First-principles data

- orthorhombic barium zirconium titanium oxide (Ba<sub>2</sub>ZrTiO<sub>6</sub>) (Amm2, No. 38): rigid-ion Morse (force field) (remark: doubtful) lowest zone-center optical phonon frequency (negative if imaginary) 104.3 cm⁻¹
- tetragonal TaSbO<sub>5</sub> (I4mm, No. 107), at 20 GPa: DFT (PBEsol) a 5.277 Å, cell length c 7.849 Å, mass density 5.814 g/cc, average nearest-neighbor distance ⟨d<sub>NN</sub>⟩ 1.833 Å, shortest Ta–neighbor distance in the first coordination shell 1.756 Å, maximum first-shell bond length around tantalum 1.881 Å
- orthorhombic Mg<sub>2</sub>CrSO<sub>8</sub> (Amm2, No. 38): PET-OMat-S (machine-learned potential) volume per atom 12.1 Å3/atom
- hexagonal diamond (carbon), -4.5% (10-10) biaxial strain, out-of-plane dimension fixed: non-SCC DFTB (tight binding) energy relative to the unstrained structure 112.4 meV atom⁻¹, mean in-plane normal stress in the tension-positive convention -78.55 GPa
- hexagonal Ru<sub>3</sub>Pt intermetallic (P-6m2, No. 187), under biaxial strain of -0.5% in the (0001) plane: revPBE density of states within about 0.2 eV of the Fermi energy 1.045 states/eV per atom
- monoclinic SnSSe (P2/m, No. 10): vdW-DF-cx Voigt–Reuss–Hill shear modulus 22.82 GPa, Hill-averaged Young's modulus 57.33 GPa
- trigonal lanthanum iron oxide (P-3m1, No. 164): AM05 maximum spin magnetic moment on a single atom 3.981 Bohr magnetons; vs experimental value: LaFeO3 (orthorhombic perovskite, Pnma): ordered moment 4.6 μB (for Fe)
- cubic chromium gallium oxide (Cr<sub>3</sub>GaO) (Pm-3m, No. 221), at 5 GPa: vdW-DF-cx volume per atom 10.8 Å3/atom
- orthorhombic vanadium tungsten nitride (VWN<sub>2</sub>) (Pmm2, No. 25), at 5 GPa: DFT (PBEsol) volume per atom 9.2 Å3/atom
- orthorhombic molybdenum tungsten sulfide (MoW<sub>3</sub>S<sub>8</sub>) (Imm2, No. 44), under biaxial strain of -2% in the (010) plane: PBE+D3(BJ) hole conductivity effective mass (directional harmonic mean) 0.752 mₑ, energy relative to the unstrained structure 13.83 meV atom⁻¹, mean in-plane normal stress in the tension-positive convention -6.427 GPa
- tetragonal strontium titanium tin oxide (Sr<sub>2</sub>TiSnO<sub>6</sub>) (I4/m, No. 87): DFT (PBEsol) static k value 30.8
- rocksalt titanium(III) nitride, +1.6% [001] uniaxial strain, lateral dimensions fixed: DFT (PBEsol) density of states within about 0.2 eV of the Fermi energy 0.413 states/eV per atom, Fermi velocity averaged over the Fermi surface 7.171 10⁵ m/s, energy relative to the unstrained structure 4.569 meV atom⁻¹, uniaxial normal stress (compression negative) 9.647 GPa
- orthorhombic GeSi<sub>3</sub>C<sub>4</sub> (Pmm2, No. 25): rev-vdW-DF2 ΔH<sub>f</sub> 0.43 eV per atom
- chalcopyrite CGSe, at 2 GPa: DFT (r2SCAN) calculated smallest valence-to-conduction band gap at the same k-point 0.690 eV; vs experimental value: CuGaSe2 (chalcopyrite, I-42d) at ambient pressure: band gap 1.68 eV
- GaB2As3 (Imm2), -0.5% biaxial strain in the (001) plane: HSE06@PBE calculated band-gap energy 1.11 eV
- cubic VFeSb, with the lattice vectors of NbFeSb: DFT (PBE) bulk modulus B 106 GPa